First-principles data

Zr₆C₅ [C2/m, no. 12] by DFT (LDA) (remark: doubtful: it includes the strain energy of another functional's geometry) → formation energy -0.9 eV per atom
SnGeRhVS6, sheet by DFT-PBE (remark: doubtful) → ionization energy 4.3 eV
Mn₃CdSe₄ [P3m1, no. 156], biaxial ε_∥ = +2.4%, (0001) plane by DFT-PBE → lattice constant a 4.356 Å, lattice constant c 13.38 Å, density 4.481 g/cm³, mean distance to the nearest neighbour 2.587 Å, shortest distance from Se to its first shell of neighbours 2.557 Å, longest distance from Se to its first shell of neighbours 2.695 Å
PtZrSi₄ [Amm2, no. 38], 6 GPa by DFT (r2SCAN) → density of states within about 0.2 eV of the Fermi level 0.417 states/eV per atom
AlGa₃N₄ [Amm2, no. 38], uniaxial strain ∥ [010]: +1% by DFT-PBE → calculated smallest direct gap 2.341 eV; vs measured: AlGa3N4 (alloy, P63mc): band gap 3.95 eV (film, 106 nm, 300 K, spectroscopic ellipsometry)
Co₃Zr₃Ge₂Si [P-6, no. 174] by PET-OMat-S (machine-learned potential) → lowest optical phonon at the zone centre (negative if imaginary) 63.79 cm⁻¹
Mn₂Cu₂AsSb [P4mm, no. 99], uniaxial strain ∥ [001]: -2.4% by MACE-MPA-0 (machine-learned potential) (remark: not the ground state) → volume 16 Å³ per atom
GaAlIn₂O₆ [R3, no. 146] by DFT-PBE → formation energy -1.9 eV per atom
NiO (nickel oxide) [R-3m, no. 166], uniaxial strain ∥ [0001]: +1.2% by revPBE (remark: doubtful) → hole mass (harmonic mean over directions) 1.167 m_e; vs measured: unstrained NiO (rocksalt, Fm-3m): hole mass 6 m_e
SnAg [P3m1, no. 156] by DFT-PBEsol → mean Fermi velocity 10.98 10⁵ m/s
V3GeO8 [C2] by DFT (r2SCAN) → magnetic moment 0.2 μB per atom
Cu₃BiS₃ [R-3, no. 148], biaxial ε_∥ = -1.6%, (0001) plane by DFT-PBE → volume 19 Å³ per atom; vs measured: unstrained Cu3BiS3 (P212121): volume 19.26 Å³/atom (diffraction)
A-type lutetium oxide [P-3m1, no. 164], biaxial ε_∥ = -1.5%, (0001) plane by PET-OMat-S (machine-learned potential) → volume 12 Å³ per atom; vs measured: unstrained Lu2O3 (I213): volume 13.94 Å³/atom (diffraction)
B₈N₇Sb [Fmm2, no. 42] by DFT (LDA) → volume 10 Å³ per atom
Mo₂Fe [P-3m1, no. 164], ordered P-3m1 structure with 67% unlike-atom pairs by vdW-DF-cx → magnetic moment 0.7 μB per atom
AlGa₃As₄ [Pmm2, no. 25], +2% equibiaxial strain in (100), other strain components zero by HSE06@PBE → calculated band gap 1.2 eV; vs measured: Ga0.75Al0.25As (alloy, F-43m): band gap 1.81 eV (film, 300 K, direct, reflectivity)